First-principles data

When Zn₂Hg₂MgSe₅ in No. 20 is calculated with GGA-PBEsol, the calculated Eg^dir is 0.247 eV. When In₃Te₄ in No. 166 (under uniaxial strain of +0.8% in the [1-100] direction) is calculated with r2SCAN+D3(BJ), the electronic DOS in a window of about ±0.2 eV centered on the Fermi energy is 0.193 states/eV per atom, the strain-induced change in total energy is 0.382 meV atom⁻¹ and the uniaxial tensile stress (negative in compression) is 0.486 GPa. When Ti5Nb in Amm2 (-3% uniaxial strain along [001], other dimensions held) is calculated with r²SCAN, the calculated band gap Eg is 0.00 eV. We ran r²SCAN on PbRhHf in No. 62 and found that its atomic volume is 20.2 Å3/atom. When Al₃Ga₃InAs₇ in No. 160 (lattice fixed to that of InGa₃Al₃P₇) is calculated with r²SCAN, the single-crystal elastic constant C33 is 196.1 GPa, the single-crystal elastic constant C44 is 37.32 GPa, the Poisson's ratio (Voigt–Reuss–Hill average) is 0.327, the speed of sound (longitudinal, polycrystalline) is 5.715 km/s, the transverse wave speed cT in a polycrystalline solid is 2.898 km/s and the θD from elastic constants is 349.8 K. When AuNi₂Ta₂ in No. 127 is calculated with EAM (force field) (remark: without LO-TO splitting), the highest Γ-point phonon frequency is 290 cm⁻¹. When SnLa₂SrO₆ in No. 148 is calculated with HSE, the formation enthalpy is -2.89 eV/atom. We ran SevenNet-0 (machine-learned potential) on GaYCl₆ in No. 148 and found that its single-crystal elastic constant C44 is 22.62 GPa, its Poisson's ratio (Voigt–Reuss–Hill average) is 0.173, its speed of sound (longitudinal, polycrystalline) is 3.683 km/s, its transverse wave speed cT in a polycrystalline solid is 2.316 km/s and its θD from elastic constants is 255.8 K. When C15H15N3O2 in P-1 (at 1 GPa) is calculated with rVV10, the harmonic mean of the directional hole effective masses is 2.405 m_e. When Ne in Fm-3m is calculated with HSE06+D3 (remark: doubtful: two programs disagree under rVV10), the mass density is 1.801 g/cm^3, the average nearest-neighbour interatomic distance is 2.974 Å, the cell length a is 4.206 Å and the ⟨dNN⟩ (Ne site, 12-fold coordination) is 2.974 Å. Experiment gives Ne (Fm-3m) a = 4.43 Å (fcc). Experiment gives Ne (solid, Fm-3m) a density of 1520 kg/m³ (5 K). When Al₅Ir₂NiCo₂ in No. 2 (C2/m configuration) is calculated with HSEsol (remark: doubtful: it includes the strain energy of another functional's geometry), the ΔE relative to the Cm configuration is -5.768 meV atom⁻¹. When MnCuNaTeSe in No. 156 is calculated with HSE, the net spin moment is 1.00 Bohr magnetons per atom. We ran PET-OMat-S (machine-learned potential) on AlAgS₂ in No. 156 (under uniaxial strain of +0.5% in the [11-20] direction) (remark: doubtful: this method may have relaxed the cell to another structure than the given one) and found that its atomic volume is 19.0 Å3/atom. Experiment gives unstrained AlAgS2 (P3m1) a volume of 18.14 Å³/atom (diffraction). When MnBa₂B₂O₆ in No. 12 (ISPIN = 1) is calculated with GGA-PBEsol, the ΔE vs. FM start is 2352 meV per Mn atom. We ran PET-OMat-S (machine-learned potential) on HfZr3NbN5 in Imm2 (+2.25% shear strain between [001] and [010]) and found that its strain-induced change in total energy is 1.506 meV atom⁻¹ and its shearing stress (τ) is 1.822 GPa. We ran r²SCAN on Sc4PAsBi2 in P2/m (-2% biaxial strain in the (010) plane) and found that its maximum distance from P to its first-shell neighbors is 2.713 Å and its (010) out-of-plane strain is 1.472 %.